DFT-PBE gives rhombohedral Zr2Si3C5 (space group R3m) a lattice constant a of 3.282 Å, a lattice constant c of 41.33 Å, a density of 4.222 g/cm³ and a mean distance to the nearest neighbour of 1.956 Å.
optB88-vdW predicts that monoclinic NbTa2CN2 (space group Cm) (Cm ordering, 56% unlike pairs) has a density of states within about 0.4 eV of the Fermi level of 0.241 states/eV per atom.
In experiments on ScAlO3 (Pnma), the volume is 9.30 Å³/atom (283 K, diffraction). DFT-PBEsol gives orthorhombic scandium aluminate (space group Imma) a volume of 9.5 Å³/atom.
DFT-r2SCAN predicts that Heusler MnFe2Al (space group Fm-3m) (on the lattice of MnFe2Si) has a mean Fermi velocity of 1.954 10⁵ m/s and a largest spin moment on one atom of 2.023 μB.
revPBE+D3(BJ) predicts that AgBiSeTe (space group R3m) (-2.4% biaxial strain in the (11-20) plane) has a hole mass (harmonic mean over directions) of 0.247 m_e, an energy relative to the unstrained cell of 1.490 meV/atom and a mean in-plane stress, positive in tension of -0.302 GPa.
As measured, ZnMnNiO4 (spinel, Fd-3m) has a saturation moment per atom of 0.124 μB. DFT-HSE06 gives orthorhombic zinc manganese nickel oxide ZnMnNiO4 (space group Imma) a magnetic moment of 0.14 μB/atom.
DFT-PBE predicts that rhombohedral intermetallic PdCo3 (space group R-3m) ((0001) plane strained biaxially by -1.5%) has a magnetic moment of 1.33 μB/atom.
DFT-PBEsol gives rhombohedral intermetallic Mn2Ni4MgGa (space group R-3m) a formation energy of -0.17 eV/atom.
DFT (LDA) predicts that monoclinic hafnium tantalum carbide Hf2TaC3 (space group C2/m) (C2/m ordering, 50% unlike pairs) has a computed band gap of 0.00 eV.
HSE06@PBE gives tetragonal ZrHfSi2O8 (space group I-4) a computed band gap of 6.40 eV.
PBE+D3(BJ) gives SrCdAsI (space group Pmm2) (remark: doubtful) a hole mass (harmonic mean over directions) of 2.409 m_e.
HSE03 gives monoclinic ordered CuCl0.25I0.75 (space group Cm) (at 1 gigapascals) a computed smallest direct gap of 2.102 eV.
PET-OMat-S (machine-learned potential) gives orthorhombic palladium lithium silver hydride Pd2LiAg3H4 (space group Amm2) a lowest optical phonon at the zone centre (negative if imaginary) of 38.78 cm⁻¹.
DFT-PBE gives Li3Te4TaO12 (space group P1) (-0.75% biaxial strain in the (001) plane) a lattice constant a of 5.632 Å, a lattice constant b of 6.525 Å, a lattice constant c of 8.032 Å, a density of 5.171 g/cm³, a mean distance to the nearest neighbour of 1.914 Å and a shortest distance from Li to its first shell of neighbours of 1.895 Å.
DFT-r2SCAN predicts that tetragonal intermetallic RhCuAl2 (space group P4mm) has a density of 6.745 g/cm³, a mean distance to the nearest neighbour of 2.499 Å, a lattice constant a of 3.191 Å, a lattice constant c of 5.328 Å and a mean distance from the Rh site to its 12 nearest neighbours of 2.727 Å.
DFT-HSE06 gives cubic NbTiBaKO6 (space group F-43m) a computed band gap of 2.99 eV.
HSE06@PBE predicts that Mg3Zn5Te8 (space group Pm) has a computed smallest direct gap of 2.325 eV.
Experimentally, LuBO3 (R-3c) has a volume of 11.31 Å³/atom (diffraction). CHGNet 0.3.0 (machine-learned potential) predicts that beta-lutetium borate has a volume of 11.3 Å³/atom.
DFT (LDA) predicts that orthorhombic CdCaAsCl (space group Pmm2) (at 1 gigapascals) has a volume of 22.9 Å³/atom.
DFT-PBE predicts that trigonal ordered ZnSe0.5Te0.5 (space group P3m1) ((10-10) plane strained biaxially by -2%) has a lattice constant c of 6.777 Å, a density of 5.405 g/cm³, a mean distance to the nearest neighbour of 2.511 Å, a shortest distance from Te to its first shell of neighbours of 2.606 Å, a longest distance from Te to its first shell of neighbours of 2.643 Å and a strain normal to the (10-10) plane of 1.580 %.
DFT-PBEsol predicts that monoclinic PbSiGe2 (space group Pm) (P1 ordering, 67% unlike pairs) (remark: doubtful: it includes the strain energy of another functional's geometry) has a formation energy of 0.23 eV/atom.
PBE+D3(BJ) gives hexagonal Ba2H3NO6 (space group P-62m) (+2% strain applied along the [0001] axis) (remark: doubtful) a hole mass (harmonic mean over directions) of 1.529 m_e.
PBE+D3(BJ) gives trigonal vanadium tungsten platinum sulfide VW2PtS8 (space group P3m1) (at 1 gigapascals) a magnetic moment of 0.02 μB/atom.
PBE+D3 predicts that Al3P2As (space group P3m1) has a computed band gap of 1.43 eV.